Calculated properties

With hybrid DFT (HSE06), we obtain for Bi4 Cd1 Pd3 Sr2 (P-4m2, no. 115) an average volume per atom of 26 Å³/atom.
With MS1, we obtain for AlW3 (Immm) an average volume per atom of 15 Å³/atom.
Calculations on NaLiZnS2 (P3m1) (+0.75% biaxial strain in the (0001) plane) with BLYP+D3 yield an average volume per atom of 18 Å³/atom.
Calculations on Ni1 Ru3 W2 (Cm, no. 8) with hybrid DFT (HSE06) yield an average volume per atom of 14 Å³/atom.
With DFT (PBEsol), we obtain for Co2 Cu2 Ti3 (I4/mmm, no. 139) an average volume per atom of 13 Å³/atom.
With DFT (r2SCAN), we obtain for Cu4 Pd1 Sr1 (P-6m2, no. 187) (biaxial ε∥ = +1.5%, (0001) plane) an average volume per atom of 17 Å³/atom.
Calculations on In3 Ta2 (P4/m, no. 83) with hybrid DFT (HSE06) yield an average volume per atom of 20 Å³/atom.
With hybrid DFT (HSE06), we obtain for Cu2HgZrS2Te2 (C2) (-1.5% uniaxial strain along [001]) an average volume per atom of 26 Å³/atom.
Calculations on Ge1 Ni3 Pd1 Si3 (R3, no. 146) with DFT (r2SCAN) yield an average volume per atom of 12 Å³/atom.
With DFT (PBEsol), we obtain for Al5 As1 In2 Sb6 (R3m, no. 160) an average volume per atom of 30 Å³/atom.
With DFT (PBEsol), we obtain for Ga1 Pd1 Sn1 (P4mm, no. 99) (pressure: 4 GPa) an average volume per atom of 18 Å³/atom.
With MACE-MPA-0 (machine-learned potential), we obtain for Ag1 Al1 O2 (I-42d, no. 122) an average volume per atom of 13 Å³/atom. Measurements on Ag1 Al1 O2 (P63/mmc) find a volume of 11.09 Å³/atom (diffraction).
Calculations on B4 Ni7 Pt1 (Cmm2, no. 35) with HSEsol yield an average volume per atom of 9 Å³/atom.
With r2SCAN+rVV10, we obtain for CoPd2PtTe6 (R-3) (at 1 GPa) an average volume per atom of 23 Å³/atom.
Calculations on C10H6N4O4 (Fmmm) with r2SCAN+D3(BJ) yield an average volume per atom of 9 Å³/atom. As measured, it has a volume of 9.86 Å³/atom (293 K, diffraction).
With DFT (PBEsol), we obtain for Cu4 In3 Sb1 (Cmmm, no. 65) an average volume per atom of 19 Å³/atom.
Calculations on Cr1 S8 Ti1 Zr2 (P-3m1, no. 164) with r2SCAN+rVV10 yield an average volume per atom of 21 Å³/atom.
Calculations on Ba4 I1 Sb1 Te2 (Cmme, no. 67) with PET-OMat-S (machine-learned potential) yield an average volume per atom of 45 Å³/atom.
Calculations on Pt2Cu4Al (C2/m) with DFT (PBEsol) yield an average volume per atom of 13 Å³/atom.
With DFT (PBEsol), we obtain for C1 Si1 Ti1 V1 (P-3m1, no. 164) (-1.6% strain applied along the [0001] axis) an average volume per atom of 12 Å³/atom.
Calculations on Cl3 Cs1 V1 (P63/mmc, no. 194) with PET-OMat-S (machine-learned potential) yield an average volume per atom of 30 Å³/atom. In the lab, Cl3 Cs1 V1 (P63/mmc) shows a volume of 26.79 Å³/atom (diffraction).
With DFT (PBEsol), we obtain for Li1 Nb1 S3 (R-3, no. 148) an average volume per atom of 19 Å³/atom.
With PET-OMat-S (machine-learned potential), we obtain for Co1 Fe2 Pt1 (I4/mmm, no. 139) an average volume per atom of 13 Å³/atom.
Calculations on Al1 Mo4 Ru3 (Pmmm, no. 47) with DFT (PBEsol) yield an average volume per atom of 15 Å³/atom.
With DFT (PBEsol), we obtain for C4 Mo1 V3 (I4/mmm, no. 139) an average volume per atom of 9 Å³/atom.
Calculations on Fe3 Ga1 Mg2 (R-3m, no. 166) with hybrid DFT (HSE06) yield an average volume per atom of 16 Å³/atom.
Calculations on Cr1 W1 Zr10 (P-1, no. 2) with PET-OMat-S (machine-learned potential) yield an average volume per atom of 22 Å³/atom.
With DFT (r2SCAN), we obtain for Cd4 Cs2 K1 Rb1 Sb4 (C2/m, no. 12) (pressure: 4 GPa) an average volume per atom of 33 Å³/atom.
Calculations on Bi1 P1 Pd12 Y2 (I4/mmm, no. 139) with DFT (r2SCAN) yield an average volume per atom of 17 Å³/atom.
Calculations on Mg7 S5 Se2 (R-3m, no. 166) (biaxial ε∥ = -1.6%, (0001) plane) with MACE-MPA-0 (machine-learned potential) yield an average volume per atom of 18 Å³/atom.
Calculations on Cd2 Se3 Te3 Zn4 (P3m1, no. 156) with Stillinger-Weber (force field) yield an average volume per atom of 27 Å³/atom.
With DFT (PBEsol), we obtain for C3 La2 Mo2 (C2/m, no. 12) an average volume per atom of 16 Å³/atom.